Computed values

- w-boron nitride, P = 9 GPa: non-SCC DFTB (tight binding) calculated band gap 9.05 eV; vs observed: BN (h-BN, P63/mmc) at ambient pressure: band gap 5.97 eV (approximate)
- rock-salt calcium monotelluride (Fm$\bar{3}$m, cubic), -2% equibiaxial strain in (111): HSE06 calculated band gap 2.06 eV; vs observed: unstrained CaTe (Fm-3m): optical gap 4.1 eV